Calculated properties

With HSE06 hybrid DFT, we obtain for Cu2Si2O5 (Ccc2) a volume of 15.9 Å^3/atom. With r2SCAN meta-GGA, we obtain for Ir₅Co₁₉ (P3̄m1) a magnetic moment of 1.77 Bohr magnetons per atom. Calculations on In2V3Cl8 (C2/m) with r²SCAN+rVV10 yield a G of 10 GPa and an E-modulus of 25 GPa. Calculations on V₂O₅·3H₂O (C2) with r²SCAN+rVV10 yield a ΔH_f of -1.65 eV per atom. With r²SCAN+rVV10, we obtain for NiBa₂KCl₃ (P4/mmm) a volumetric mass density of 3.37 g/cc, a decomposition energy (negative if stable) of 302 meV/atom and a cohesive energy (E_coh) of 3.67 eV per atom. With r²SCANh, we obtain for PbBeMg₁₅Si₁₅As₂₄P₈ (P1) a volumetric mass density of 3.49 g/cc. Calculations on Al₃Ga₅GeO₁₄ (P1) with r2SCAN meta-GGA yield a r2SCAN electronic dielectric constant of 3.67. With r²SCAN+U, we obtain for perovskite copper selenite (Pnma) a calculated direct gap E_g^dir of 2.01 eV. With r2SCAN meta-GGA, we obtain for Mo₁₃N₁₈ (P6̄2m) a ΔH_f of -0.53 eV per atom. With r2SCAN meta-GGA, we obtain for a neutral O monovacancy (V_O) in Ir₈Ag₈O₂₇ (R3m) a ΔM_tot per vacancy of 0.00 μB. Calculations on SnSiO₃ (P2/c) with DFT (PBEsol) (remark: with most of the surface rearranged) yield a percentage of total facet area from the dominant form in the equilibrium morphology of 30 %, a flatness of the minimum-surface-energy crystal shape of 1.1 and a Wulff shape sphericity Ψ of 0.89. Measurements on BaHf(BO3)2 (R3c) find a volume of 13.00 Å³/atom (295 K, diffraction). Calculations on BaHf(BO3)2 (R-3) with r2SCAN meta-GGA yield a volume of 13.0 Å^3/atom. Calculations on NiAg4O (R3m) with r2SCAN meta-GGA yield a magnetic moment of 0.00 Bohr magnetons per atom. With HSE06 hybrid DFT, we obtain for CuLiNa₁₄Si₁₆O₁₆N₁₆ (P1) a calculated band gap of 5.08 eV. Calculations on MgSmSb (I4/mmm) with r2SCAN meta-GGA (remark: 4f moments left out) yield a magnetic moment of 0.00 Bohr magnetons per atom. Calculations on Ni₃Ce (Immm) with r2SCAN meta-GGA yield a volumetric mass density of 8.88 g/cc, a decomposition energy (negative if stable) of 56 meV/atom, a cohesive energy (E_coh) of 4.76 eV per atom and an electronic DOS g(E_F) of 1.17 per eV per atom. With r2SCAN meta-GGA, we obtain for the (110) surface of LaNi2B2C (I4/mmm) (no spin) a surface formation energy of 1.48 J m⁻². With r2SCAN meta-GGA, we obtain for PtPrSb (P6̄m2) (remark: 4f moments left out) a magnetic moment of 0.00 Bohr magnetons per atom. Calculations on Sr₃As₂S₆ (R3c) with r²SCAN, without spin-orbit coupling, averaged at 300 K, over all directions yield an average hole effective mass of 1.82 m0. Calculations on Ir₄CaBa (P3̄m1) with r2SCAN meta-GGA yield a magnetic moment of 0.00 Bohr magnetons per atom. With r²SCAN+rVV10, we obtain for vanadium dioxyfluoride (Pcca) a bulk modulus B_0 of 60 GPa. With r2SCAN meta-GGA, we obtain for the (213̄0) face of W₂Zr₃Si₃C (P6₃/mcm) an electron work function of 4.45 eV. Calculations on SrCa₂O₆ (C2/c) with G0W0 with the Bethe-Salpeter equation (from r²SCAN) yield a G0W0-BSE energy of the first direct exciton of 4.52 eV and a calculated exciton binding energy included in the optical gap of 2.42 eV. With r2SCAN meta-GGA, we obtain for ZnFe₅B₂ (I4/mcm) a volumetric mass density of 7.49 g/cc, a decomposition energy (negative if stable) of 104 meV/atom, a cohesive energy (E_coh) of 4.73 eV per atom and an electronic DOS g(E_F) of 0.42 per eV per atom. With r2SCAN meta-GGA, we obtain for Fe₂Mn₄V₅ (P4/mmm) a magnetic moment of 0.38 Bohr magnetons per atom. With r2SCAN meta-GGA, we obtain for ZnBeSi₂As₄ (Pc) a G of 55 GPa and an E-modulus of 134 GPa. Calculations on AlNbCo₂ (P4/mmm) with r2SCAN meta-GGA yield an energy cost of the most favourable interchange of two atoms of different species of 0.04 eV. With r2SCAN meta-GGA, we obtain for Hf₃Si₂N₆ (P6₃/mmc) a ΔH_f of -1.51 eV per atom. With r2SCAN meta-GGA, we obtain for the (101̄0) face of SnCdRhLi (P6₃mc) (remark: on (10−10), nearest to Rh) a dissociation barrier of adsorbed H₂ (r2SCAN) of 0.13 eV, an E_a(H₂(g) dissociative adsorption, r2SCAN) of 0.05 eV and an E_TS for H₂ dissociation in r2SCAN of 0.05 eV. Calculations on the (1 0 0) face of half-Heusler SnPtZr with RPBE yield a H adsorption energy (RPBE) of -0.39 eV. Calculations on MgZnO2 (Pna21) with r2SCAN meta-GGA yield a volume of 11.9 Å^3/atom. Calculations on rhodium phosphate (Pnma) with r2SCAN meta-GGA yield a bulk modulus B_0 of 142 GPa.